Simulation summary

Compound, Symmetry, System, Theory, Remark, Result, observed
PdNiSi₂, Pmn2₁, "(010) surface plane, 10.7 Å film", DFT-PBEsol, -, electronic DOS in a window of about ±0.2 eV centered on the Fermi energy 0.335 states/eV per atom, -
NaSi₂N₃, Cmc2₁, -, DFT-PBE, -, cell volume per atom 11 Å3/atom, "volume 10.59 Å³/atom (293 K, diffraction)"
GeSiO₄, I4₁md, "(110) surface plane, 6.5 Å film", DFT-PBE, -, surface energy σ 0.8 J m⁻², -
1T-PtSe2, P-3m1, "sheet, 2 layers", rev-vdW-DF2, -, ionization energy 5.0 eV, -
beta-PtI₂, -, "(001) surface plane, 10.0 Å film", HSE06@PBE, -, ionization energy 6.3 eV, -
TiSiO₄, P321, "substitutional nitrogen impurity at the oxygen site (next to 1 Si and 1 Ti), 12.5% N", DFT-PBEsol, -, lattice parameter along the a axis 5.323 angstrom; length of lattice vector c 9.426 angstrom; average distance from the dopant site to its 2 nearest neighbors 1.791 angstrom; atomic volume change ΔΩ/Ω0 3.237 %, -
TaSiC₂, P6₃mc, "(112̄0) surface plane, 8.0 Å film", DFT-PBE, doubtful: it includes the strain energy of another functional's geometry, surface energy σ 2.0 J m⁻², -
ZrTi₃N₄, C2/m, "(010) surface plane, 6.1 Å film", r2SCAN+D3(BJ), doubtful: it includes the strain energy of another functional's geometry, surface energy σ 3.4 J m⁻², -
Hg2SSe, P3m1, "(11-20) surface, 8.5 Å film", DFT-PBEsol, -, calculated minimum direct energy gap 0.837 eV, -
orthorhombic LiInSe₂, -, "(010) surface plane, 17.1 Å film", DFT-PBE, -, ionization energy 6.0 eV, -
InCl, -, "(001) film, about 9 Å thick, with Ag for the outermost In", DFT-HSE06, -, electron affinity 3.5 eV, -
Si₃C, R3m, "(112̄0) surface plane, 6.8 Å film", DFT-PBE, -, surface energy σ 0.9 J m⁻², -
β-Sn, I4₁/amd, "(100) surface plane, 11.6 Å film", PET-OMat-S (machine-learned potential), -, surface energy σ 0.4 J m⁻², "Sn (I41/amd): mean surface energy 0.685 J/m² (solid-vapour, at the melting point)"
HgTaO3, Pm-3m, "neutral O vacancy, 40-atom cell", DFT-PBE, -, average outward relaxation of the first-neighbor shell around the defect 0.124 angstrom; largest displacement of a host atom 0.462 angstrom, -
Mg₄Zn₃O₇, Cm, "neutral zinc vacancy (site 3 of 3), 28-atom cell", DFT-PBEsol, -, average outward relaxation of the first-neighbor shell around the defect 0.128 angstrom; largest displacement of a host atom 0.169 angstrom, -
ScInAl2O6, P-3m1, "neutral O vacancy (site 1 of 3), 30-atom cell", DFT-PBEsol, -, largest displacement of a host atom 0.086 angstrom, -
Ge₂SSe, -, "neutral sulfur on the selenium site in a sheet, 32-atom cell", DFT-PBEsol, -, electron affinity 3.5 eV, -
Ge₃Si, P4̄m2, "(100) surface plane, 13.9 Å film, hydrogen-capped", PET-OMat-S (machine-learned potential), -, surface formation energy with respect to the bulk and H₂ molecules 0.209 J m⁻², -
SrPbHfTiO6, Pmmm, -, BLYP, -, calculated band-gap energy 2.4 eV, -
Mg5Se2Te3, C2/m, "neutral Te vacancy (site 2 of 2), 40-atom cell", PBE0, doubtful, calculated width of the largest electronic gap close to EF 1.207 eV; net spin magnetisation per cell 0.000 μB, -
SiGe7, P-43m, -, GFN1-xTB (tight binding), -, Voigt–Reuss–Hill shear modulus 35.04 GPa; Young's modulus E in the Hill approximation 89.92 GPa; alloy formation energy referenced to the Fd3̄m phases of silicon and germanium -18.92 meV per atom; Poisson's ratio from the Hill-averaged bulk and shear moduli 0.283; Vickers hardness HV from an empirical formula 5.291 GPa; aggregate compressional wave velocity VP 5.000 km/s, -
Fe₂Co, -, "(010)-oriented film, about 8 Å thick ({110} on the underlying cubic axes), with Mn for the outermost Fe", DFT-PBE, -, E_vac − EF 3.9 eV, -
Sc₂InAlO₆, R3, "neutral scandium vacancy (site 2 of 2), 40-atom cell, from the pure elements", DFT-PBE, -, defect formation energy 12.4 eV, -
NbW₂Si₆, Fmmm, "(001) surface plane, 13.7 Å film", DFT-PBEsol, -, average distance from each atom to its closest neighbor 2.575 angstrom; slab thickness between the outermost nuclei 11.52 angstrom; shortest nearest-neighbor distance 2.506 angstrom, -